Calculated properties

Zr<sub>3</sub>Ti<sub>3</sub>Mn<sub>2</sub>CoPd<sub>3</sub> in Cmm2 by PBEsol (remark: doubtful: it relaxed to a cell whose proportions differ from the given one's by over 8%) → cell volume per atom 15.2 Å^3/atom
Cu<sub>2</sub>GeS<sub>4</sub> in I-42m by PET-OMat-S (machine-learned potential) → cell volume per atom 20.0 Å^3/atom
wurtzite MgSe in P63mc, +1.2% biaxial strain in the (10-10) plane by PET-MAD-S 1.6 (machine-learned potential) → cell volume per atom 26.7 Å^3/atom
Fr<sub>2</sub>Rb<sub>2</sub>CuAg<sub>3</sub>Te<sub>4</sub> in Cm by PBEsol → cell volume per atom 34.4 Å^3/atom
Mg<sub>4</sub>ScAg in P4/mmm by PET-MAD-S 1.6 (machine-learned potential) → cell volume per atom 21.2 Å^3/atom
ordered Mg<sub>1.5</sub>Hg<sub>0.5</sub>PbS<sub>3</sub> in P3m1 by PET-OMat-S (machine-learned potential) → cell volume per atom 27.6 Å^3/atom
Ge<sub>5</sub>C in P2<sub>1</sub> by HISS (remark: doubtful: it relaxed to a cell whose proportions differ from the given one's by over 8%) → cell volume per atom 16.8 Å^3/atom
LuMn<sub>2</sub>O<sub>6</sub> in P-31m by SevenNet-0 (machine-learned potential) → cell volume per atom 11.3 Å^3/atom
Sc<sub>2</sub>B<sub>2</sub>AlN<sub>5</sub> in R3m by optB88-vdW → cell volume per atom 8.5 Å^3/atom
SrYPt<sub>2</sub>Ga<sub>2</sub> in P-3m1 by SOGGA → cell volume per atom 21.2 Å^3/atom
VNbP<sub>2</sub> in Pmc2<sub>1</sub> by PBEsol → cell volume per atom 14.4 Å^3/atom
TaSnSSe3 in P3m1 by rVV10 → cell volume per atom 23.7 Å^3/atom
CdInPSe in R3m by PBEsol → cell volume per atom 26.6 Å^3/atom
Ca3LaFe4C4 in I4mm, -1.5% biaxial strain in the (100) plane by HSE06 → cell volume per atom 15.9 Å^3/atom
Cs4H4S2TeSe in Cm by PET-MAD-S 1.6 (machine-learned potential) → cell volume per atom 33.7 Å^3/atom
Rh<sub>2</sub>CuZn<sub>3</sub> in Cmmm by SevenNet-l3i5 (machine-learned potential) → cell volume per atom 13.6 Å^3/atom
HfSeH<sub>2</sub> in Pmn2<sub>1</sub>, [100] axis strained uniaxially by +1% by r²SCAN+SOC → cell volume per atom 12.0 Å^3/atom
rhombohedral tungsten disulfide by rev-vdW-DF2 → cell volume per atom 18.0 Å^3/atom [measured: volume = 17.74 Å³/atom (diffraction)]
AuCu in I41/amd by PBEsol → cell volume per atom 14.3 Å^3/atom [measured: AuCu (P4/mmm): volume = 14.39 Å³/atom (diffraction)]
CuPd<sub>2</sub>Al<sub>4</sub> in Cmmm by rev-vdW-DF2 → cell volume per atom 15.2 Å^3/atom
In<sub>3</sub>Al<sub>2</sub>N<sub>4</sub>As in R3m by PET-OMat-S (machine-learned potential) → cell volume per atom 16.1 Å^3/atom
aluminum monoselenide (AlSe) in Fm-3m by r²SCAN+D3(BJ) → cell volume per atom 19.6 Å^3/atom
TiSnO<sub>4</sub> in I-4m2 by HSE06 → cell volume per atom 12.5 Å^3/atom
TaNi<sub>6</sub>Sn in P4/mmm by PBEsol → cell volume per atom 12.2 Å^3/atom
tetragonal PdO in P42/mmc, +1% uniaxial strain along [001] by r2SCAN → cell volume per atom 12.6 Å^3/atom [measured: unstrained PdO (P42/mmc): volume = 12.23 Å³/atom (diffraction)]
W<sub>2</sub>MoGeC<sub>4</sub> in P3m1 by HSE06 → cell volume per atom 12.4 Å^3/atom
Zn<sub>5</sub>NiO<sub>6</sub> in C2/m by r²SCAN+rVV10 → cell volume per atom 9.5 Å^3/atom
CdHg<sub>5</sub>Se<sub>2</sub>Te<sub>4</sub> in Cm, external pressure of 2 GPa by PBEsol → cell volume per atom 31.2 Å^3/atom
LaMnRuP2 in I-4m2 by MS0 → cell volume per atom 16.5 Å^3/atom
Rb2Sc2F4Br3Cl in I4mm, -3% biaxial strain in the (001) plane by MACE-MPA-0 (machine-learned potential) → cell volume per atom 24.6 Å^3/atom
In<sub>6</sub>SbAs<sub>5</sub> in Cm by r2SCAN → cell volume per atom 30.0 Å^3/atom
TaV<sub>3</sub>Zn<sub>2</sub>C<sub>2</sub> in P3m1 by PBEsol → cell volume per atom 12.3 Å^3/atom